DFT results

DFT-PBE predicts that BaNiS2 (space group P4/nmm) has a volume of 22.3 Å³/atom. When it is measured, the volume is 21.82 Å³/atom (diffraction).
DFT-PBEsol gives a neutral titanium antisite on the zirconium site (Ti_Zr) in ordered Zr0.5Ti0.5O2 (space group Pmc21) (24-atom supercell, referenced to the pure elements) a formation energy of 0.60 eV.
DFT-PBE predicts that YSc3InN5(110) surface (space group I4mm) (slab thickness = 4.6 Å) (remark: doubtful: it includes the strain energy of another functional's geometry) has a surface energy of 0.86 J/m2.
DFT-r2SCAN predicts that Sc3CuAu2Si3 (space group Amm2) (remark: doubtful: it includes the strain energy of another functional's geometry) has a formation energy of -0.77 eV/atom.